AmRbI₆ (P-1) by r2SCAN+rVV10 => magnetic moment at the Am site 6.09 μ_B
half-Heusler MgLiP by DFT (r2SCAN) => splitting of the top two valence bands 0.00 eV
Bi₄O₄Se₃ (Amm2) by DFT (r2SCAN) => b-axis hole mass m_h,b 0.26 m_0, hole eff. mass (a direction) 0.58 m_0
C₁₀H₁₃IO₅S (P-1) by r2SCAN+rVV10 => avg. Bader charge (C) 0.12 e, avg. Bader charge (H) 0.09 e, avg. Bader charge (O) -1.19 e, avg. Bader charge (S) 1.24 e, avg. Bader charge (I) 2.30 e
C₉H₁₂Cu₂N₈O₃ (P-1) by r2SCAN+rVV10 => occupation n_2p per N atom 3.7, centroid of the occupied N 2p PDOS (E_VBM = 0) -4.40 eV, occupation n_1s per H atom 0.6, centroid of the occupied H 1s PDOS (E_VBM = 0) -5.70 eV
Dy₂BaTe₄ (Pnma) by r2SCAN+rVV10 => hole eff. mass (a direction) 0.24 m_0, c-axis hole effective mass 0.91 m_0, b-axis hole mass m_h,b 1.6 m_0
C₁₂H₁₆OSi (P2₁) by r2SCAN+rVV10 => V_zz(Si) 1.82 ×10²¹ V/m², Si-site field-gradient asymmetry parameter 0.53, V_zz(O) -17.3 ×10²¹ V/m², O-site field-gradient asymmetry parameter 0.33, magnitude of the O quadrupole coupling constant 10.7 MHz, highest O NQR frequency 3.15 MHz
RhSn2 (Cmce) by DFT (r2SCAN) => average Bader volume per Rh atom 19.6 Å³, average Bader volume per Sn atom 20.9 Å³
SnAl₃Cu₄La₂ (P-4m2) by DFT (r2SCAN) => interband contribution to ε_2 at 0.5 eV 59, interband contribution to ε_2 at 0.75 eV 36, interband contribution to ε_2 at 1 eV 23, interband contribution to ε_2 at 1.25 eV 19, interband contribution to ε_2 at 1.5 eV 18, interband contribution to ε_2 at 2 eV 16
alpha-spodumene (AlLiSi₂O₆) by DFT (r2SCAN) => linear pressure coefficient of E_g 52.8 meV/GPa, calculated hydrostatic deformation potential of the gap (dE_g/dlnV) -7.70 eV, calculated rate of change of the minimum vertical gap with the natural logarithm of volume -8.17 eV, B 146 GPa [experiment: bulk modulus = 138.3 GPa (low-pressure clinopyroxene C2/c, single crystal, single-crystal X-ray diffraction compression)]
Zr3Cu9Al2 (Immm) by DFT (r2SCAN) => nearest-neighbour spacing d(Cu–Cu) 2.36 Å, d_NN(Cu–Al) 2.42 Å, d_NN(Zr–Cu) 2.80 Å
Fe₅Y₁₂C₁₅ (P-62m) by DFT (r2SCAN) => largest magnetic moment from the spin density integrated over an atomic sphere 1.46 μ_B
Ba5Co4MnO14 (P21) by hybrid DFT (HSE06) => calculated VBM–CBM gap 1.81 eV
AuTi₂N MAX phase by DFT (r2SCAN) => d_NN(Ti–N) 2.08 Å, d_NN(Ti–Au) 2.84 Å
manganese silicon nitride (Pna2₁) by DFT (r2SCAN) => average Bader volume per Mn atom 10.9 Å³, average Bader volume per Si atom 3.2 Å³, average Bader volume per N atom 14.3 Å³
TlCs₅F₆ (C2/m) by DFT (r2SCAN) => calculated VBM–CBM gap 5.37 eV
Pt₄Rh₃Mn₂ (C2/m) by DFT (r2SCAN) => elastic stiffness C44 132 GPa, elastic stiffness C55 91.3 GPa, elastic stiffness C66 129 GPa, elastic stiffness C15 19.8 GPa, elastic stiffness C25 5.0 GPa, elastic stiffness C35 -22.0 GPa
ordered Sr₀.₅Ca₀.₅CO₃ (Pmc2₁) by DFT (r2SCAN) => elastic stiffness C11 139 GPa, elastic stiffness C12 26.7 GPa, elastic stiffness C13 66.4 GPa, elastic stiffness C22 154 GPa, elastic stiffness C23 53.1 GPa, elastic stiffness C33 104 GPa
C₆H₇O₃F (P1) by r2SCAN+rVV10 => ΔE_hull 404 meV atom⁻¹, cohesive energy per atom 4.61 eV atom⁻¹, crystal density 1.80 g/cc
PuSrCs₂Cl₆ (Pmmn) by r2SCAN+U => magnetization 0.19 T
ordered PdGe₀.₅Si₀.₅ (Pmn2₁) by hybrid DFT (HSE06) => calculated VBM–CBM gap 0.00 eV
Ir₅CrV₂ (Pbam), 193Ir Mössbauer spectrum by DFT (r2SCAN) => ⟨δ⟩ relative to Ir metal 0.90 mm/s
RbC₂O₂ (C2/m) by r2SCAN + spin-orbit coupling => valence-band spin splitting Δ_v 0.00 meV, VB spin-splitting coefficient α 0.00 eV Å, conduction-electron spin splitting 0.00 meV, spin-splitting parameter α of the conduction band 0.00 eV Å
VMnRu2 (P4/mmm) by DFT (r2SCAN) => mean ε2 over 800–2500 nm (interband only, no Drude term) 45